SCAN gives Au2Sn (space group Fm-3m) a D(E) averaged from about 0.2 eV below to about 0.2 eV above EF of 0.343 states/eV per atom and a Fermi-surface average of vF of 12.56 10⁵ m/s.
DFT-LDA predicts that the Mg-Sn-Bi compound MgSnBi₂ (space group P4/mmm) has a D(E) averaged from about 0.2 eV below to about 0.2 eV above EF of 0.511 states/eV per atom and a Fermi-surface average of vF of 9.291 10⁵ m/s.
AM05 predicts that Ca2TaO3 (space group Immm) (at 12 GPa) has a D(E) averaged from about 0.2 eV below to about 0.2 eV above EF of 0.345 states/eV per atom.
WC predicts that SrZnSi (space group P-6m2) has a D(E) averaged from about 0.2 eV below to about 0.2 eV above EF of 0.378 states/eV per atom and a Fermi-surface average of vF of 4.183 10⁵ m/s.
DFT-LDA predicts that the W-Mo-Ru compound WMo₂Ru₃ (space group P-6m2) has a D(E) averaged from about 0.2 eV below to about 0.2 eV above EF of 0.904 states/eV per atom.
r²SCAN gives B4PNSb2 (space group Pmm2) a D(E) averaged from about 0.2 eV below to about 0.2 eV above EF of 0.059 states/eV per atom.
GGA-PBEsol predicts that BaMn₂As₂ (barium manganese arsenide) (space group I4/mmm) (under biaxial strain of -2% in the (100) plane) has a D(E) averaged from about 0.2 eV below to about 0.2 eV above EF of 0.271 states/eV per atom, a max. atomic spin moment ms of 3.120 Bohr magnetons, a strain energy of 6.339 meV/atom and a ⟨σ∥⟩ (tension positive) of -2.362 GPa. When unstrained BaMn2As2 (tetragonal ThCr2Si2-type, I4/mmm) is measured, the ordered moment is 3.88 μB (for Mn, 10 K, neutron powder diffraction).
MGGAC predicts that Zr₂TiSe₃Te₃ (space group P3m1) (at a pressure of 1.5 GPa) has a D(E) averaged from about 0.2 eV below to about 0.2 eV above EF of 0.207 states/eV per atom.